First-principles data

CdVN2 (R-3m) by MACE-MPA-0 (machine-learned potential) -> formation enthalpy -0.3 eV per atom
2H-AlN, uniaxial [0001] strain of +1.6%, laterally clamped by PBEsol+D3 (remark: without LO-TO splitting) -> top zone-centre optical mode 715 cm⁻¹; vs experimental value: AlN (F-43m): highest zone-centre phonon = 646 cm⁻¹ (film, infrared spectroscopic ellipsometry)